Computed values

With r²SCAN+SOC, we obtain for SrZnPd₄ (space group Cmmm, orthorhombic) a formation energy of -0.57 eV/atom.
With SevenNet-l3i5 (machine-learned potential), we obtain for ThOsH₆ (space group R3̄m, rhombohedral) (under 2 GPa) a lowest optical phonon at the zone centre (negative if imaginary) of 17.16 cm⁻¹.
Calculations on ordered Mg₀.₅Hg₀.₅MnTe₂ (space group Pm, monoclinic) with HSE06 (remark: not the ground state) yield a largest spin moment on one atom of 4.663 μB.
With r2SCAN, we obtain for ZnAu₂SiS₄ (space group Pmn2₁, orthorhombic) a density of 6.045 g/cm³, a mean distance to the nearest neighbour of 2.218 Å, a lattice constant a of 7.429 Å, a lattice constant b of 7.087 Å, a lattice constant c of 6.424 Å and a mean distance from the Au site to its 4 nearest neighbours of 2.608 Å.
With HSE06, we obtain for ordered Al₀.₇₅Ga₀.₂₅P₀.₅As₀.₂₅Sb₀.₂₅ (space group Pmm2, orthorhombic) a volume of 23.1 Å³/atom.
Calculations on Nb₂Se₃ (space group P2₁/m, monoclinic) with PBEsol yield a density of 7.199 g/cm³, a mean distance to the nearest neighbour of 2.564 Å, a lattice constant b of 3.375 Å, a lattice constant c of 9.114 Å, a β of the conventional cell of 103.6 ° and a mean distance from the Nb site to its 6 nearest neighbours of 2.639 Å. Measurements on Nb2Se3 (P21/m) find a density of 7.012 g/cm³ (Mo2S3 type, X-ray density, X-ray diffraction) and a = 6.503, b = 3.434, c = 9.215 Å (diffraction, on the paper's own axes).
Calculations on HfAgSn (space group P63mc) with r²SCAN+SOC yield a calculated band gap of 0.00 eV.
Calculations on bismuth niobate (space group Cm, monoclinic) with r2SCAN yield a density of 6.553 g/cm³, a mean distance to the nearest neighbour of 1.953 Å, a lattice constant a of 11.64 Å, a lattice constant b of 3.937 Å, a lattice constant c of 4.061 Å and a β of the conventional cell of 94.91 °. Experiment gives BiNbO4 (phase not stated) a density of 7.297 g/cm³ (from XRD lattice parameters).
Calculations on Al₂ScPd₃ (space group P4/mmm, tetragonal) with PBEsol yield a volume of 15.1 Å³/atom.
With PBEsol+U+SOC, we obtain for LuPdSn (space group P6̄2m, hexagonal) a density of states within about 0.2 eV of the Fermi level of 0.354 states/eV per atom.
With r2SCAN, we obtain for Rh₂CoAl₃ (space group P3̄m1, trigonal) a resistivity times mean free path, ρλ (along c) of 18.19 10⁻¹⁶ Ω m².
With GW (G0W0 from r²SCAN), we obtain for CdZnSnO₄ (space group Imma, orthorhombic) a calculated band gap of 2.01 eV.